## RbSrBi2O6 [Fm-3m]
DFT (PBE) results
volume per atom: 16.1 Å³ per atom

## CuBr-IV
hybrid DFT (HSE06) results
calculated band gap: 2.52 eV
observed: CuBr (F-43m): optical gap = 2.97 eV (the lowest exciton, extrapolated to 0 K)

## tetragonal Zn2Pd3ZrH [P4/mmm, #123]
DFT (r2SCAN) results
ρ: 9.58 g/cm^3
formation energy with respect to competing phases: 92 meV atom⁻¹
cohesive energy of the solid: 3.89 eV per atom
N(EF): 0.39 per eV per atom

## trigonal Al3NiLi2 [P3m1, #156]
DFT (PBE) results
net magnetic moment μ: 0.00 μ_B/atom